monoclinic BaSrSc2Se6 (Cm, monoclinic) by PBEsol → formation energy per atom -1.61 eV/atom
orthorhombic TaVAu10 (Imm2, orthorhombic) by r2SCAN (remark: not the ground state; doubtful) → highest zone-center phonon frequency of the computed cell 183.3 cm-1, ΔE_mix vs. P-62m TaAu5 and P-62m VAu5 4.862 meV per atom
hexagonal LaCu2Al3 (P6/mmm, hexagonal) by AM05 (remark: without LO-TO splitting) → highest phonon wavenumber at q = 0 (without LO–TO splitting) 438 cm-1
cubic ZrAuAl (F-43m, cubic) by WC → formation energy per atom -0.62 eV/atom
wolframite-type ScNbO4 (P2/c, monoclinic) by HSE06 → calculated band gap Eg 5.14 eV; vs measured: band gap = 4.8 eV (monoclinic wolframite-type, powder, UV-vis diffuse reflectance)
orthorhombic Cd3S2Se (Cmc21, orthorhombic) by evGW0@r2SCAN → calculated minimum vertical band gap 2.153 eV
cubic TiSiO4 (F-43m, cubic) by r2SCAN0 → calculated band gap Eg 7.08 eV
orthorhombic Nb3Ru (Immm, orthorhombic) by WC → DOS within ~0.2 eV of EF 0.614 states/eV per atom, mean Fermi speed 5.175 10⁵ m/s, structural energy difference relative to the P4/mmm form 19.33 meV per atom
orthorhombic Sc3P2Se (Immm, orthorhombic), same cell size and shape as Sc3As2Se by PBEsol (remark: without LO-TO splitting) → highest phonon wavenumber at q = 0 (without LO–TO splitting) 308 cm-1
monoclinic Ti4InGa (C2/m, monoclinic) by r2SCAN (remark: doubtful: it relaxed to a cell whose proportions differ from the given one's by over 8%) → DOS within ~0.2 eV of EF 0.599 states/eV per atom, G_VRH 53.79 GPa, isotropic Young's modulus in the Voigt–Reuss–Hill (VRH) scheme 140.6 GPa, Poisson's ratio from the Hill-averaged bulk and shear moduli 0.306, vL (polycrystal) 5.657 km s⁻¹, shear sound speed (polycrystalline) 2.988 km s⁻¹
ScAu5 (P-62m) by rev-vdW-DF2 → cell volume per atom 17.8 Å³/atom
Mo, biaxial ε∥ = +1.6%, (110) plane by MEAM (force field) → cell volume per atom 15.9 Å³/atom; vs measured: unstrained Mo (Im-3m): volume = 15.58 Å³/atom (diffraction)
trigonal W3MoSe2Te6 (P3m1, trigonal), uniaxial [1-100] strain of +2.4% by r2SCAN+rVV10 → average transverse strain -0.462 %
hexagonal PdAuO2 (P63/mmc, hexagonal) by optPBE-vdW → cell volume per atom 15.0 Å³/atom
orthorhombic CsKFeGeTe4 (I222, orthorhombic) by r2SCAN (remark: doubtful) → me* 0.51 m_0
trigonal Sr2PbS3 (P-3m1, trigonal) by WC → cell volume per atom 26.4 Å³/atom